Simulation summary

vdW-DF3-opt2 predicts that O3-VLiO2 (remark: in its own antiferromagnetic order) has a net magnetic moment μ of 0.0 μB/atom. AM05 predicts that LaB6 (lanthanum hexaboride) in Pm-3m has a K0 of 180 GPa. In experiments on it, the bulk modulus is 173 GPa (CaB6 type). PBE predicts that B20 RuGe in P213 has a formation enthalpy of -0.3 eV/atom. rVV10 predicts that B2 ZnTm has a rigidity modulus μ of the isotropic aggregate of 33.5 GPa, a polycrystalline elastic modulus E of 85.9 GPa, an isotropic Poisson's ratio of 0.284, an elastic stiffness c11 of 94.4 GPa, an elastic stiffness c12 of 52.3 GPa and an elastic stiffness c13 of 52.3 GPa. In the lab, ZnTm (Pm-3m) shows a shear modulus of 38.1 GPa (single crystal, 300 K, Hill average of measured single-crystal elastic constants), a Young's modulus of 97 GPa (single crystal, 300 K, Hill average of measured single-crystal elastic constants), a Poisson's ratio of 0.27 (single crystal, 300 K, Hill average of measured single-crystal elastic constants), a C11 of 103.03 GPa (300 K) and a C12 of 55.2 GPa (at 300 K). PBE predicts that MoF5 (molybdenum(V) fluoride) in C2/m (remark: it relaxed far from the starting structure) has a lattice constant a of 10.471 Å, a unit cell dimension b of 14.897 Å, a unit-cell edge length c of 6.128 Å and a beta of 86.90 °. When it is measured, a = 9.472, b = 14.12, c = 5.086 Å (single crystal, 100 K, single-crystal XRD, on the paper's own axes). r²SCAN+D3 predicts that YbAs in Fm-3m has a formation enthalpy of -1.4 eV/atom. In the lab, it shows a formation enthalpy of -61.8 kcal/mol (NaCl structure). AM05 predicts that bowieite (dirhodium trisulfide) has a lattice constant a of 8.408 Å, a unit cell dimension b of 5.955 Å and a unit-cell edge length c of 6.090 Å. Measurements on Rh2S3 (Pbcn) find a = 8.462, b = 5.985, c = 6.138 Å (diffraction, on the paper's own axes). rVV10 gives Gd2Ba3P4S16 in Pbcn a formation enthalpy of -1.2 eV/atom. revPBE gives zinc-blende CdSe in F-43m a formation enthalpy of -0.6 eV/atom. As measured, CdSe (α, P63mc) has a formation enthalpy of -142.6 kJ/mol (298.15 K, Knudsen/torsion effusion). LAK gives brucite MDH a K0 of 58 GPa. In experiments on Mg(OH)2 (P-3m1), the bulk modulus is 40 GPa (brucite, 298 K). PBE gives chalcopyrite zinc tin diarsenide a formation enthalpy of -0.2 eV/atom. When it is measured, the formation enthalpy is -58.6 kJ/mol. PBE predicts that cubic Laves phase Al2Sc has an average volume per atom of 18 Å³ per atom. PBE+D3 predicts that AlO(OH) in Pmn21 has an elastic stiffness c33 of 346 GPa, an elastic stiffness c44 of 170 GPa and an elastic stiffness c66 of 125 GPa. B3LYP predicts that c-elemental silicon has an ε∞ of 10.9. Experimentally, it has an electronic permittivity of 11.8 (square of refractive index, optical refractive index). r²SCAN0 predicts that Mg3Sb2 in P-3m1 has an average volume per atom of 26 Å³ per atom. As measured, it has a volume of 26.18 Å³/atom (diffraction). vdW-DF-cx predicts that PbCuAsS3 in Pmn21 has an average volume per atom of 22 Å³ per atom. In experiments on it, the volume is 22.44 Å³/atom (diffraction). r²SCANh predicts that orthorhombic indium orthovanadate has a lattice constant a of 5.726 Å, a unit cell dimension b of 8.504 Å and a unit-cell edge length c of 6.623 Å. Experiment gives it a = 5.733, b = 8.501, c = 6.559 Å (powder XRD, on the paper's own axes). r²SCAN-L predicts that PtCu3 in Pm-3m has an average volume per atom of 13 Å³ per atom. PBEsol gives SnBa2CsS4Cl in P2_1/c an average volume per atom of 30 Å³ per atom. When it is measured, the volume is 30.44 Å³/atom (153 K, diffraction). PBE0 gives orthorhombic chromium monoarsenide a formation enthalpy of -0.4 eV/atom. BLYP gives tetragonal lithium yttrium tetrafluoride (remark: the highest of several in any direction) a LO(Γ) frequency of 543 cm⁻¹. r²SCAN0 predicts that NiSO4 (nickelous sulfate) in Cmcm has a calculated Eg^dir of 7.18 eV. r²SCAN+U, Reuss's bound at 300 K predicts that Mn2Al3Si3O14H3 in P2_1/m has a K0 of 135 GPa. r²SCAN+D4 predicts that spherocobaltite (cobaltous carbonate) has an average volume per atom of 9 Å³ per atom. Experimentally, it has a volume of 9.37 Å³/atom (diffraction).